Task: estimate the PET-MAD-S 1.6 (machine-learned potential) result for N₄SiZr₂ (I-42d).
Answer: elastic constant C44 114.4 GPa, Poisson's ratio (Hill average) 0.299, longitudinal speed of sound in a polycrystal 7.643 km/s, transverse speed of sound in a polycrystal 4.095 km/s and elastic Debye temperature 585.4 K

As measured, Cu (Fm-3m) has a C44 of 75.1 GPa (fcc, single crystal, 298 K), a Poisson's ratio of 0.34 (polycrystal, 295 K), a longitudinal speed of sound of 4.76 km/s (293 K, ultrasonic), a transverse speed of sound of 2.33 km/s (polycrystal) and a Debye temperature of 315 K (3-layer polytype, calorimetric, fitted where Cm = half of 3R).
Q: What does WC give for copper (Cu)?
A: The elastic constant C44 is 88.13 GPa, the Poisson's ratio (Hill average) is 0.345, the longitudinal speed of sound in a polycrystal is 5.098 km/s, the transverse speed of sound in a polycrystal is 2.482 km/s and the elastic Debye temperature is 367.8 K.